Calculated properties

Calculations on fcc Pd with LAK yield a volume of 16 Å³/atom. Experiment gives Pd (Fm-3m) a volume of 14.75 Å³/atom (diffraction).
With BEEF-vdW, we obtain for Ge3 V5 [P6₃/mcm, no. 193] (biaxial ε_∥ = +3%, (0001) plane) a near-Fermi-level density of states (DOS, window half-width ≈ 0.4 eV) of 0.975 states/eV per atom, a spin polarisation near the Fermi level of 10.42 % and a largest atomic spin magnetic moment of 0.755 μ_B.
With rev-vdW-DF2, we obtain for Cl1 N3 [Cmc2₁, no. 36] (P = 4 GPa) a m_e* of 1.12 m_0.
With LDA, we obtain for Hf6 Ru1 Se1 Te1 [P6̄, no. 174] a calculated electronic band gap of 0.0 eV.
Calculations on body-centered cubic Sn with HSE06 yield a volume of 27 Å³/atom. Measurements on Sn (I41/amd) find a volume of 27.05 Å³/atom (diffraction).
With r2SCAN-L, we obtain for C54 TiGe₂ a near-Fermi-level density of states (DOS, window half-width ≈ 0.2 eV) of 0.357 states/eV per atom.
Calculations on Nb1 Re1 S1 Te3 [P3m1, no. 156] with LDA (remark: doubtful: it includes the strain energy of another functional's geometry) yield an E_form of -0.2 eV atom⁻¹.
Calculations on Al1 Cu1 Sc1 Sn1 [Pmmm, no. 47] with HSE12s yield a volume of 18 Å³/atom.
With PET-OMat-S (machine-learned potential), we obtain for Co2 Mg1 Ta1 [Fm3̄m, no. 225] (constrained to the MgZrCo₂ lattice) a G_VRH of 66.08 GPa, a Young's modulus (Voigt–Reuss–Hill average) of 166.4 GPa, an elastic tensor component C11 of 194.9 GPa, an elastic tensor component C12 of 74.94 GPa, an elastic tensor component C44 of 70.50 GPa and a polycrystalline Poisson's ratio ν (Hill average) of 0.259.
Calculations on Cl3 Cs1 V1 [P6₃/mmc, no. 194] (biaxial ε_∥ = +1%, (0001) plane) with PET-OMat-S (machine-learned potential) yield a volume of 30 Å³/atom. Experiment gives unstrained Cl3 Cs1 V1 (P63/mmc) a volume of 27.28 Å³/atom (diffraction).
With MACE-MPA-0+D3(BJ) (machine-learned potential), we obtain for Ni1 O6 Sr1 Te1 [P312, no. 149] a lowest optical phonon frequency at Γ (imaginary shown as negative) of 117.5 cm^-1.
With N12, we obtain for Cd2HfTiO6 [R3] (+1.5% uniaxial strain along [0001]) a m_e* of 1.25 m_0.